Computed values

According to GGA-PBEsol, ordered Sn<sub>0.5</sub>Ge<sub>0.5</sub>(001) surface (Pmma) (6.2 Å film, hydrogen-capped) has a calculated E<sub>gap</sub> of 0.7 eV.

According to HSE06, an atomically thin sheet of ordered SnS<sub>0.5</sub>Se<sub>1.5</sub> (Pm) (1 layer) has a calculated E<sub>gap</sub> of 1.5 eV.

According to PBE+D3(BJ), an atomically thin sheet of PbHgSeTe (P6<sub>3</sub>mc) (2 layers) (remark: doubtful: the gap is so narrow that the bands may be crossed or inverted) has a calculated E<sub>gap</sub> of 0.0 eV.

According to LDA, the (10-10) face of lithium-intercalated graphite (LiC<sub>6</sub>) (14.9 Å film) has a calculated E<sub>gap</sub> of 0.0 eV. When bulk LiC6 (P6/mmm) is measured, the band gap is 0 eV (a metal, no gap).

According to PBE+D3(BJ), beta-Si<sub>3</sub>N<sub>4</sub>(0001) surface (7.3 Å film) has a calculated E<sub>gap</sub> of 1.9 eV. In the lab, bulk Si3N4 (amorphous) shows a band gap of 5.0 eV (stoichiometric).

According to PBE0+D3(BJ), ordered Sc<sub>0.6</sub>In<sub>0.4</sub>N(100) surface (C2/m) (9.2 Å film) has a calculated E<sub>gap</sub> of 0.0 eV.

According to MS2, FeS (P4/nmm) has a calculated E<sub>gap</sub> of 0.0 eV. As measured, FeS (P-62c) has a band gap of 0.1 eV (p-type).

At the GGA-PBEsol level, Pb<sub>3</sub>Si<sub>2</sub>GeC<sub>6</sub> (P31m) shows a calculated E<sub>gap</sub> of 0.7 eV.

At the LDA level, ordered In<sub>0.25</sub>Ga<sub>0.75</sub>P<sub>0.75</sub>Sb<sub>0.125</sub>As<sub>0.125</sub> (P1) shows a calculated E<sub>gap</sub> of 0.5 eV.

At the LDA level, an atomically thin sheet of CuSiO<sub>3</sub> (Pmma) (2 layers) (remark: not the ground state) shows a calculated E<sub>gap</sub> of 0.0 eV. Experiment gives bulk CuSiO3 (dehydrated dioptase, R-3) a band gap of 3.52 eV (powder, 300 K, UV-VIS reflectance).

According to GGA-PBEsol, ordered CdSe<sub>0.5</sub>Te<sub>0.5</sub> (P3m1) (remark: doubtful: the gap is so narrow that the bands may be crossed or inverted) has a calculated E<sub>gap</sub> of 0.1 eV.

At the PW91 level, ordered Ge<sub>0.75</sub>Si<sub>0.25</sub>(11-20) surface (P3m1) (11.9 Å film, hydrogen-capped) shows a calculated E<sub>gap</sub> of 0.9 eV.

According to LDA, Bi<sub>3</sub>Se<sub>4</sub> (R-3m) has a calculated E<sub>gap</sub> of 0.0 eV.

According to PW91, a film with its surfaces parallel to the (001) planes of K (about 8 Å thick) has a calculated E<sub>gap</sub> of 0.0 eV.

According to GGA-PBE, a film with its surfaces parallel to the (001) planes of Na<sub>2</sub>CuInP<sub>2</sub> (about 7 Å thick, with Hg for the outermost Na) has a calculated E<sub>gap</sub> of 0.0 eV.

At the GGA-PBE level, an atomically thin sheet of MoSeTe (P6<sub>3</sub>mc) (2 layers) shows a calculated E<sub>gap</sub> of 0.7 eV.

According to HSE06@PBE, SnPtS<sub>2</sub>Se<sub>2</sub> (Pm) has a calculated E<sub>gap</sub> of 1.2 eV.

According to r²SCAN, hexagonal MgB<sub>2</sub> has a calculated E<sub>gap</sub> of 0.0 eV. In the lab, MgB2 (P6/mmm) shows a band gap of 0 eV (a metal, no gap).

According to r²SCAN, the (100) surface of LaSi2TaO8 (I-4m2) (10.3 Å film) has a calculated E<sub>gap</sub> of 3.4 eV.

At the GGA-PBEsol level, a film with its surfaces parallel to the (001) planes of Ni<sub>2</sub>Cu<sub>3</sub> (about 12 Å thick ({110} on the underlying cubic axes)) shows a calculated E<sub>gap</sub> of 0.0 eV.

At the rSCAN level, TiNbC<sub>2</sub>(11-20) surface (R-3m) (4.6 Å film) shows a calculated E<sub>gap</sub> of 0.0 eV.

At the HSEsol level, AlB<sub>2</sub>P<sub>3</sub> (P3m1) shows a calculated E<sub>gap</sub> of 0.8 eV.

According to GGA-PBE, the (10-10) surface of 2H-SiC (P63mc) (5.4 Å film, hydrogen-capped) has a calculated E<sub>gap</sub> of 3.4 eV. As measured, bulk SiC (2H, P63mc) has a band gap of 3.33 eV (indirect).

At the HSE06@PBE level, ordered In<sub>0.5</sub>Ga<sub>0.5</sub>N(11-20) surface (R3m) (5.1 Å film) shows a calculated E<sub>gap</sub> of 1.4 eV. Experimentally, In0.5Ga0.5N (alloy, wurtzite, P63mc) has a band gap of 1.75 eV (film, 295 K, optical absorption).